revTPSS gives Sc4In3YN8 [Pm] (+1.6% biaxial strain in the (001) plane) a mean electron mass of 0.40 electron masses.

HSE06@PBE predicts that monoclinic Y2GeSiO7 [No. 8] (ε_biax = -1.5% in the (010) plane) has a computed band gap of 6.21 eV.

DFT (LDA) gives orthorhombic Li2ScTa [No. 25] (+0.75% [100] uniaxial strain) a volume of 17.8 Å³ per atom.

DFT-PBEsol predicts that rhombohedral PbCdSe2 [No. 166] (remark: doubtful: the gap is so narrow that the bands may be inverted) has a hole mass (harmonic mean over directions) of 0.413 m_e.

PBE+D3 gives cubic AgSn3 [No. 221] (remark: doubtful: the k-mesh, or the interpolation on it, may be too coarse) a density of states within about 0.2 eV of the Fermi level of 0.365 states/eV per atom and a mean Fermi velocity of 8.633 10⁵ m/s.

In the lab, unstrained Cs2SiF6 (cubic, Fm-3m) shows a refractive index of 1.391 (at 589 nm). DFT-PBEsol predicts that Cs2SiF6 [Fm-3m] (on the lattice of Cs2GeF6) has a lowest optical phonon at the zone centre (negative if imaginary) of 55.74 cm⁻¹, a mean electronic relative permittivity of 2.015, a long-wavelength refractive index (mean over directions) of 1.419 and a birefringence (extraordinary less ordinary index) of 0.000.

Measurements on Pt3Fe (Pm-3m) find a volume of 14.42 Å³/atom (diffraction). SevenNet-l3i5 (machine-learned potential) gives L12 Pt3Fe (remark: not the ground state) a volume of 14.8 Å³ per atom.

When W (Im-3m) is measured, the C44 is 151.4 GPa (cubic, single crystal, 293 K), the Poisson's ratio is 0.28 (bcc), the longitudinal speed of sound is 5320 m/s (293 K), the transverse speed of sound is 2870 m/s (bcc) and the Debye temperature is 383 K (A2). DFT (LDA) gives bcc tungsten an elastic constant C44 of 151.2 GPa, a Poisson's ratio (Hill average) of 0.297, a longitudinal speed of sound in a polycrystal of 5.275 km/s, a transverse speed of sound in a polycrystal of 2.834 km/s and an elastic Debye temperature of 377.8 K.